Calculated properties

| compound | space group | system | theory | remark | result | measured |
|---|---|---|---|---|---|---|
| Ga<sub>2</sub>AlP<sub>3</sub> | P3m1, trigonal | -1.2% equibiaxial strain in (0001) | PBE+D4 | - | strain energy 3.658 meV/atom; ⟨σ<sub>∥</sub>⟩ (tension positive) -2.467 GPa | - |
| ordered NiGe<sub>0.5</sub>Si<sub>0.5</sub> | P2<sub>1</sub>/m, monoclinic | - | DFT-PBEsol | - | length of lattice vector a 5.181 angstrom; b 3.414 angstrom; c lattice constant 5.643 angstrom; crystallographic density D<sub>x</sub> 7.257 g/cm3; mean nearest-neighbour distance 2.291 angstrom; angle between the a and c axes of the conventional cell 90.07 deg | - |
| ErS | Fm-3m, cubic | - | DFT (r2SCAN) | not the ground state | net magnetic moment μ 1.22 μB per atom | - |
| ordered CdSe<sub>0.5</sub>Te<sub>0.5</sub> | P3m1, trigonal | - | DFT-PBE | - | softest optical mode frequency at q = 0 (negative if unstable) 30.01 cm⁻¹ | - |
| InGaAlAs3 | Cm | - | SevenNet-l3i5 (machine-learned potential) | - | mean atomic volume 25.6 Å³/atom | - |
| Ti<sub>2</sub>W<sub>2</sub>AlC<sub>3</sub> | P3m1, trigonal | uniaxial strain ε = +2% along [0001] | DFT (r2SCAN) | - | average transverse strain -0.401 % | - |
| ordered Hf<sub>0.5</sub>Zr<sub>0.5</sub>N | C2/m, monoclinic | uniaxial strain ε = +1% along [100] | PET-OMAD-S (machine-learned potential) | - | strain energy 1.004 meV/atom; σ<sub>uniaxial</sub> (tensile > 0) 2.757 GPa | - |
| HfZr3Se8 | C2/m | +5.4% shear strain between [100] and [010] | RPBE | - | DOS within ~0.4 eV of E<sub>F</sub> 0.294 states/eV per atom | - |
| CoFe | R-3m, rhombohedral | - | PW91 | - | net magnetic moment μ 1.84 μB per atom | CoFe (CsCl type (B2), Pm-3m): saturation moment per atom = 2.35 μB (atomically ordered) |
| Li2TaNbO6 | I4mm | -0.75% biaxial strain in the (001) plane | BLYP | - | computed band gap E<sub>g</sub> 2.09 eV | - |
| Sc<sub>2</sub>Pt<sub>8</sub>GaSb | R3m, rhombohedral | - | DFT-PBEsol | - | DOS within ~0.4 eV of E<sub>F</sub> 0.460 states/eV per atom | - |
| PbSbAsO<sub>6</sub> | P-31c, trigonal | +2.4% equibiaxial strain in (0001) | DFT-PBEsol | - | hole eff. mass (directional harmonic avg.) 0.681 m₀; ⟨σ<sub>∥</sub>⟩ (tension positive) 6.771 GPa | - |
| Mo2GaC MAX phase | P63/mmc | -1.2% biaxial strain in the (0001) plane | PET-OMAD-S (machine-learned potential) | - | strain energy 1.788 meV/atom; ⟨σ<sub>∥</sub>⟩ (tension positive) -1.802 GPa | - |
| 4H-Si | - | - | DFT (LDA) | - | mean atomic volume 19.5 Å³/atom | Si (Fd-3m): volume = 20.02 Å³/atom (298 K, diffraction) |
| ordered Li<sub>3</sub>OCl<sub>0.5</sub>Br<sub>0.5</sub> | P4/mmm, tetragonal | uniaxial strain ε = +3.6% along [001] | DFT-PBE | - | length of lattice vector a 3.900 angstrom; c lattice constant 8.159 angstrom; crystallographic density D<sub>x</sub> 2.529 g/cm3; mean nearest-neighbour distance 2.129 angstrom; shortest Li nearest-neighbour distance 1.950 angstrom; maximum first-shell bond length around lithium 2.090 angstrom | - |
| La<sub>2</sub>O<sub>3</sub> | P6/mmm, hexagonal | - | DFT-PBE | - | length of lattice vector a 6.367 angstrom; c lattice constant 3.285 angstrom; crystallographic density D<sub>x</sub> 4.692 g/cm3; mean nearest-neighbour distance 2.465 angstrom | La2O3 (P-3m1): density = 6.51 g/cm³ (theoretical full density) |